## CuGa2AsSe2(0 1 0) surface (space group Cmc21), 3.4 Å thick
DFT-r2SCAN results
E_vac − E_VBM: 5.21 eV

## mercury tin sulfide HgSnS (space group P3m1), (11-20)-oriented surface, 3.9 Å thick
DFT (LDA) results
E_vac − E_VBM: 5.32 eV

## CsLaTe2 (space group R3m), (11-20) surface, 7.0 Å film
DFT-HSE06 results
E_vac − E_VBM: 4.36 eV

## magnesium tin oxide MgSnO2 (space group Pmm2), ultrathin sheet, thickness of 2 layers
DFT (LDA) results
remark: doubtful
E_vac − E_VBM: 4.04 eV

## barium gold phosphide Ba2AuP, (110) thin film, slab thickness of about 8 Å, indexed in the ordered cell, P atoms nearest the surface replaced with As
DFT-PBEsol results
E_vac − E_VBM: 3.07 eV

## LiBaP (space group P63/mmc), (11-20) surface, 6.7 Å film
HSEsol results
E_vac − E_VBM: 3.37 eV

## Li2RaSnSe4 (space group I-42m), (100) surface, 3.6 Å film
TASK results
E_vac − E_VBM: 5.92 eV

## calcium magnesium oxide Ca2MgO3 (space group Immm), (0 0 1)-oriented surface, 14.6 Å thick
HSEsol results
E_vac − E_VBM: 4.16 eV

## barium strontium sulfide Ba2SrS3 (space group Immm), (1 0 0)-oriented surface, 11.0 Å thick
HSEsol+SOC results
E_vac − E_VBM: 4.36 eV

## K2PbSSe(0 1 0) surface (space group P21/m), 10.8 Å thick
DFT-r2SCAN results
E_vac − E_VBM: 4.13 eV

## potassium trifluorostannate(II) (KSnF3) (space group R-3), (10-11)-oriented surface, 16.0 Å thick
DFT-HSE06 results
E_vac − E_VBM: 5.73 eV

## antimony thiophosphate (SbPS4) (space group C2221), (1 1 0)-oriented surface, 5.4 Å thick
DFT-HSE06 results
E_vac − E_VBM: 6.60 eV

## K2MnH6 (space group Fm-3m), (110) surface, 5.7 Å film
r2SCAN+rVV10 results
E_vac − E_VBM: 5.99 eV

## vanadium aluminum oxide VAlO3 (space group P21/m), (1 0 0)-oriented surface, 9.8 Å thick
HISS results
remark: not the ground state
E_vac − E_VBM: 7.15 eV

## zinc molybdenum oxide (ZnMoO4) (space group P2/c), (0 0 1)-oriented surface, 4.9 Å thick
DFT (LDA) results
E_vac − E_VBM: 8.15 eV

## cesium thallium iodide CsTl4I5 (space group Immm), (0 0 1)-oriented surface, 12.5 Å thick
DFT-HSE06 results
E_vac − E_VBM: 5.69 eV

## ZnInAsTe(11-20) surface (space group R3m), 6.4 Å thick
r2SCAN+rVV10 results
E_vac − E_VBM: 5.26 eV

## TeAsCl, ultrathin sheet
DFT (LDA) results
remark: doubtful
E_vac − E_VBM: 7.07 eV

## rubidium potassium zinc phosphide RbKZn2P2 (space group P-3m1), (11-20)-oriented surface, 10.1 Å thick
HSE12 results
E_vac − E_VBM: 4.26 eV

## barium disulfide (BaS2) (space group C2/c), (0 1 0)-oriented surface, 9.4 Å thick
DFT-PBEsol results
E_vac − E_VBM: 4.41 eV

## copper niobium oxide Cu3Nb2O8 (space group P-1), (0 1 0)-oriented surface, 4.8 Å thick
DFT-HSE06 results
remark: not the ground state
E_vac − E_VBM: 9.41 eV

## α-Zr2N2S(11-20) surface, 7.2 Å thick
DFT-PBEsol results
E_vac − E_VBM: 4.29 eV

## discandium trisulfide (Sc2S3) (space group P-3m1), ultrathin sheet, thickness of 3 layers
rMS-RPBEl results
E_vac − E_VBM: 6.96 eV

## potassium tin tribromide (KSnBr3) (space group Cmcm), (1 0 0)-oriented surface, 4.3 Å thick
DFT-HSE06 results
E_vac − E_VBM: 5.49 eV

## caesium lead triiodide (CsPbI3) (space group Cmcm), (1 1 0)-oriented surface, 9.0 Å thick
DFT-PBEsol results
E_vac − E_VBM: 5.60 eV
measured: CsPbI3 (orthorhombic perovskite, Pnma): ionisation energy 6.25 eV (film, UPS with fitted band onset)

## InGa4NAs4 (space group R3m), (11-20) surface, 5.9 Å film
DFT-HSE06 results
E_vac − E_VBM: 5.57 eV

## magnesium zinc telluride MgZnTe2 (space group I-42d), (1 1 0)-oriented surface, 15.5 Å thick
DFT-r2SCAN results
E_vac − E_VBM: 5.75 eV

## lithium strontium arsenide Li4SrAs2 (space group R-3m), (11-20)-oriented surface, 4.4 Å thick
HISS results
E_vac − E_VBM: 3.42 eV

## magnesium tin zinc oxide MgSnZn2O4 (space group Cm), (0 1 0)-oriented surface, 5.0 Å thick
DFT (LDA) results
E_vac − E_VBM: 5.05 eV

## cadmium tin selenide Cd4SnSe5 (space group I4/mmm), (1 0 0)-oriented surface, 8.0 Å thick
DFT-PBEsol results
E_vac − E_VBM: 5.20 eV

## Cs2NbSeCl5(1 0 0) surface (space group I4mm), 10.9 Å thick
GAM results
E_vac − E_VBM: 6.26 eV

## titanium ruthenium nickel antimonide Ti2RuNiSb2 (space group I-42d), (1 1 0)-oriented surface, 6.3 Å thick
DFT-r2SCAN results
E_vac − E_VBM: 4.19 eV